First-principles data

* orthorhombic B₃CsO₅ in P2₁2₁2₁, geometry optimized with r2SCAN: DD-RSH-CAM with spin-orbit coupling computed E_g^dir 10.08 eV [experiment: optical gap = 7.42 eV (absorption edge)]
* stibnite S₃Sb₂ in Pnma: r2SCAN, Reuss's bound, as under hydrostatic pressure bulk elastic modulus 18 GPa [experiment: bulk modulus = 27.2 GPa (300 K, synchrotron powder XRD)]